Computed values

We ran GLLB-SC on Pb₄Cd₂S₃Se₃ [No. 12] (remark: doubtful) and found that its CBM effective mass is 0.20 m_0. When STe₂ [No. 69] is calculated with r2SCAN+D3(BJ), the enthalpy of formation is 0.18 eV atom⁻¹. When CuCoP [No. 129] is calculated with PBEsol+SOC, the calculated energy gap is 0.00 eV. When LiZn2GaCd [I-4m2] is calculated with HISS (remark: doubtful: it relaxed to a cell whose proportions differ from the given one's by over 8%), the average volume per atom is 19.8 Å³/atom. When LiInSb [No. 164] is calculated with DFT (PBEsol), the Voigt–Reuss–Hill shear modulus is 19.66 GPa, the Hill Young's modulus E_H is 49.76 GPa, the elastic stiffness constant C11 is 64.34 GPa, the elastic stiffness constant C12 is 19.32 GPa, the elastic stiffness constant C13 is 22.70 GPa and the elastic stiffness constant C33 is 60.19 GPa. When MoSbBi [I4/mmm] is calculated with r2SCAN+D3(BJ), the average volume per atom is 25.1 Å³/atom. When BeAg2GeS4 [I-4] (+1.12% shear strain between [110] and [001]) is calculated with DFT-LDA, the calculated minimum direct band gap is 1.287 eV. When TaTi2S5Se [P3m1] is calculated with BEEF-vdW (remark: doubtful: it relaxed to a cell whose proportions differ from the given one's by over 8%), the enthalpy of formation is -1.13 eV atom⁻¹. When Pb₃STeSe [No. 12] is calculated with r2SCAN meta-GGA (remark: doubtful), the CBM effective mass is 0.16 m_0. When CeCuOTe [No. 129] is calculated with HSE06 hybrid DFT, the maximum atom-resolved spin moment is 0.929 Bohr magnetons. We ran DFT (PBEsol) on PbHg₃ZnS₅ [No. 160] (on the lattice of CdHg3ZnS5) and found that its calculated energy gap is 0.27 eV. When In₄Ge₂TeS [No. 82] is calculated with DFT (PBEsol), the transverse elastic wave velocity in the polycrystal is 1.925 km/s and the Debye temperature derived from elastic moduli is 206.7 K. When Lu₂O₃ [No. 164] (at 8 GPa) is calculated with TM, the average volume per atom is 12.2 Å³/atom. In the lab, Lu2O3 (I213) at ambient pressure shows a volume of 14.02 Å³/atom (diffraction). We ran HSE06 hybrid DFT on ZrAl₂Mn₃ [No. 123] and found that its incompressibility is 82 GPa. When Zn₂SiO₄-III [No. 62] is calculated with DFT (PBEsol), the total (electronic + ionic) dielectric constant is 6.8. Experiment gives Zn2SiO4 (willemite, R-3) a static permittivity of 6.6 (ceramic, microwave frequency). When Zn₄STe₃ [No. 12] is calculated with PET-OMat-S (machine-learned potential), the lowest zone-center optical phonon frequency (negative if imaginary) is -70.21 cm-1. We ran HSE12 on Co₂HfGa [No. 123] and found that its calculated energy gap is 0.00 eV. We ran HSE03+SOC on Ta₄CoSi [No. 97] (+0.8% uniaxial strain along [110]) and found that its DOS within ~0.2 eV of E_F is 0.734 states/eV per atom, its strain energy is 0.998 meV per atom and its σ_uniaxial (tensile > 0) is 2.538 GPa. We ran DFT (PBEsol) on NaCaLuH₆ [No. 174] (at 10 GPa) and found that its lowest zone-center optical phonon frequency (negative if imaginary) is 92.52 cm-1. When rock-salt SrO [No. 225] (+1.6% biaxial strain in the (001) plane) is calculated with DFT (PBEsol), the calculated minimum direct band gap is 3.231 eV. When SrO (Fm-3m) is measured, the smallest direct gap is 5.79 eV (at X, at an unstated temperature, by optical measurements, on a single crystal). When cubic perovskite CsMgCl₃ (at 4 GPa) is calculated with HSE06+BSE, the n(589 nm) with excitonic effects is 1.885. We ran BLYP on NiCu₃In₂ [No. 164] and found that its average volume per atom is 16.0 Å³/atom. When ReMo2Se2Te4 [P-6m2] is calculated with r2SCAN meta-GGA, the calculated energy gap is 0.00 eV. When W₃MoS₂Se₆ [No. 156] (-0.75% biaxial strain in the (0001) plane) is calculated with r2SCAN+D3(BJ), the strain energy is 1.803 meV per atom and the direction-averaged in-plane stress σ_ip (positive for tension) is -1.965 GPa. We ran MACE-MPA-0 (machine-learned potential) on Ba2Al3GaO8 [P1] and found that its transverse elastic wave velocity in the polycrystal is 3.085 km/s and its Debye temperature derived from elastic moduli is 408.8 K. We ran M06-SX on Ta₆NiPt [No. 200] and found that its average volume per atom is 16.8 Å³/atom. When BaSrSn₂Se₄ [No. 10] is calculated with rev-vdW-DF2 (remark: doubtful), the m_h* (harmonic average over directions) is 0.308 m_0. We ran DFT-LDA on AgRhSe₂ [No. 166] and found that its enthalpy of formation is -0.17 eV atom⁻¹. When NiCuP₂ [No. 164] is calculated with HSE06 hybrid DFT, the average volume per atom is 13.3 Å³/atom. We ran DFT (PBEsol) on SrMg₂Zr₂O₇ [No. 44] and found that its calculated energy gap is 3.24 eV. We ran r2SCAN meta-GGA on SrPtSn₂Si [No. 107] and found that its average volume per atom is 23.4 Å³/atom. When Pt₆AuMn [No. 225] is calculated with AM05+SOC (remark: not the ground state), the maximum atom-resolved spin moment is 3.830 Bohr magnetons and the maximum on-site orbital magnetic moment (absolute value) is 0.021 Bohr magnetons.